First-principles data

formula & space group & case & theory & remark & result & experimental value \\
\hline
Zn$_2$HgSeTe$_2$ & I$\bar{4}$m2 & - & PBEsol+D3 & - & CBM effective mass 0.04 m_0 & - \\
Ta$_5$Al$_2$C$_3$ & R$\bar{3}$m & biaxially strained by +1% in the (0001) plane & r2SCAN meta-GGA & - & mean atomic volume 13.8 Å³/atom & - \\
ordered MoS$_{1.5}$Se$_{0.5}$ & P3m1 & -3% strain applied along the [1$\bar{1}$00] axis & MACE-MPA-0+D3(BJ) (machine-learned potential) & - & E(ε) − E(0) 13.51 meV/atom; σ$_{uniaxial}$ (tensile > 0) -7.895 GPa & - \\
2H-WTe$_2$ & - & uniaxial strain ∥ [1$\bar{1}$00]: +1.5%, transverse dimensions constant & HSE06@PBE & - & calculated band-gap energy 1.17 eV & WTe2 (1T', 6-layer polytype): band gap = 0.06 eV (quantum spin Hall monolayer on bilayer graphene/6H-SiC, scanning tunneling spectroscopy) \\
alpha-CsSnI3 & Pm-3m & -1.6% uniaxial strain along [001] & PW91 & - & calculated band-gap energy 0.39 eV & - \\
ZrSnS$_4$ & P$\bar{3}$m1 & lattice parameters set to ZrSnSe$_4$ values & PBE+D3(BJ) & - & elastic modulus C$_{33}$ 8.62 GPa; elastic modulus C$_{44}$ 5.84 GPa & - \\
In3GaPAs3 & Pm & +2.4% biaxial strain in the (100) plane & r2SCAN meta-GGA & - & E(ε) − E(0) 8.121 meV/atom; average in-plane stress (tensile positive) 2.051 GPa & - \\
BaSrZr$_2$O$_6$ & I$\bar{4}$2m & - & SCAN & - & calculated band-gap energy 4.07 eV & - \\
Al$_6$N$_5$P & Cm & - & rev-vdW-DF2 & doubtful & harmonic mean of the directional hole effective masses 0.414 m_0 & - \\
face-centered cubic Au & - & - & GGA-PBE & - & crystallographic density D$_x$ 17.97 g/cc; mean NN distance 2.952 Å; unit-cell parameter a 4.175 Å; average distance from the Au site to its 12 nearest neighbors 2.952 Å & density = 19.32 g/cm³ (fcc, 273 K), a = 4.078 Å (fcc) \\
B1 PbS & - & - & PBE0 & - & calculated band-gap energy 1.45 eV & band gap = 0.42 eV (NaCl type) \\
AlB$_5$N$_3$As$_3$ & Cm & - & PET-OMAD-S (machine-learned potential) & - & wavenumber of the lowest-lying optical phonon at the Brillouin zone centre (negative if imaginary) 176.8 cm-1 & - \\
PdCuAuSn & Pmm2 & biaxially strained by -1.2% in the (100) plane & r²SCAN+rVV10 & - & electronic DOS in a window of about ±0.2 eV centered on the Fermi energy 0.336 states/eV per atom & - \\
SrCaTi$_2$O$_6$ & I$\bar{4}$2m & sheared by +1.5% between the [100] and [001] axes & rigid-ion Morse (force field) & - & E(ε) − E(0) 0.903 meV/atom; stress in shear 1.763 GPa & - \\
ordered HgSe$_{0.5}$Te$_{0.5}$ & R$\bar{3}$m & - & r2SCAN meta-GGA & - & electronic DOS in a window of about ±0.2 eV centered on the Fermi energy 0.540 states/eV per atom; Fermi-surface average of v$_F$ 6.367 10⁵ m/s & - \\
fcc PdH & - & - & GGA-PBEsol & - & mean atomic volume 8.4 Å³/atom & volume = 8.12 Å³/atom (diffraction) \\
Mg$_3$ZnSeTe$_3$ & R3m & - & GGA-PBEsol & - & calculated direct band gap 1.595 eV & - \\
BaFe$_2$PbO$_6$ & P4/mmm & - & MS2 & - & mean atomic volume 11.8 Å³/atom & - \\
NbMn & Cmmm & - & GGA-PBE & - & total magnetic moment per atom 0.29 μB per atom & - \\
Pb3BrI5 & P3m1 & - & optB88-vdW & - & harmonic mean of the directional hole effective masses 1.496 m_0 & - \\
ZrS & P63/mmc & - & PET-OMat-S (machine-learned potential) & - & mean atomic volume 17.7 Å³/atom & ZrS (P4/nmm): volume = 19.88 Å³/atom (diffraction) \\
NaFeO$_2$ & R$\bar{3}$m & AFM, alternating (11$\bar{2}$0) planes & WC & - & total magnetic moment per atom 0.00 μB per atom & - \\
Zn$_7$S$_4$Se$_3$ & R3m & biaxially strained by -1.2% in the (0001) plane & optB88-vdW & - & calculated direct band gap 1.286 eV & - \\
corundum-type In$_2$O$_3$ & - & biaxially strained by +3.6% in the (0001) plane & GGA-PBEsol & - & calculated direct band gap 0.665 eV & unstrained In2O3 (cubic, Ia-3): band gap = 2.8 eV (direct) \\
Bi$_2$WO$_6$ & Cmce & uniaxial strain ∥ [001]: +2%, transverse dimensions constant & GGA-PBEsol & - & calculated band-gap energy 0.65 eV & - \\
Hf$_2$TiNb$_2$N$_5$ & Immm & - & GGA-PBE & - & electronic DOS in a window of about ±0.2 eV centered on the Fermi energy 0.438 states/eV per atom & - \\
SnGeSe2 & Pm & - & GGA-PBEsol & - & mean atomic volume 24.6 Å³/atom & - \\
CoAg & P$\bar{6}$m2 & lattice parameters set to CoCu values & rSCAN & - & total magnetic moment per atom 0.85 μB per atom & - \\
IrAl5Cu & P-6m2 & +1.5% biaxial strain in the (0001) plane & GGA-PBE & - & out-of-plane strain ε$_⊥$ for the (0001) orientation -1.381 % & - \\
anti-K2NiF4-type Sr$_4$P$_2$O & - & +4.5% biaxial strain in (001), no Poisson relaxation & PBE+D3 & - & calculated direct band gap 1.097 eV & - \\
LiNO3 & R-3c & - & r2SCAN meta-GGA & - & calculated band-gap energy 3.58 eV & - \\
YAgO2 & P-6m2 & started as P3m1 & LAK & doubtful & electronic DOS in a window of about ±0.2 eV centered on the Fermi energy 0.060 states/eV per atom & - \\